ordered Sn0.5Ge0.5O2 (I-4m2), -1% biaxial strain parallel to (001) / GLLB-SC / calculated minimum direct band gap: 3.985 eV
AuAlS2 (P2/c), +1.5% uniaxial strain along [001] / N12 / calculated minimum direct band gap: 1.673 eV
S (Cmme), at 0.5 gigapascals / HSE06+D3 / calculated minimum direct band gap: 1.827 eV
half-Heusler SnIrTa / HSE06 / calculated minimum direct band gap: 2.333 eV [observed: smallest direct gap 2.4 eV (powder, diffuse reflectance)]
β-MoZnO4 / HSE06 / calculated minimum direct band gap: 3.545 eV [observed: band gap 3.22 eV (wolframite)]
SnPb6Se7 (R-3m) / HSE06 / calculated minimum direct band gap: 0.591 eV
AuLi3Se2 (R-3c) / GW (G0W0@HSE06) / calculated minimum direct band gap: 3.657 eV
InSc6N7 (R-3) / r2SCAN / calculated minimum direct band gap: 1.878 eV
RhTlLi2O4 (P2/m) / HSE06 / calculated minimum direct band gap: 2.476 eV / direction-averaged hole mass mh (harmonic mean): 1.574 m_0 / G_VRH: 37.45 GPa / VRH Young's modulus: 100.7 GPa / Poisson's ratio (Voigt–Reuss–Hill average): 0.344 / longitudinal sound speed in the polycrystalline material: 4.559 km/s
Al3PSb2 (I-4m2), -0.5% biaxial strain parallel to (110) / r2SCANh / calculated minimum direct band gap: 1.614 eV
ordered Ga0.8Al0.2P (Imm2) / HSE06 / calculated minimum direct band gap: 2.380 eV
SrCs2Ge2Se2S2 (C2/m) / DD-PBE0 / calculated minimum direct band gap: 1.722 eV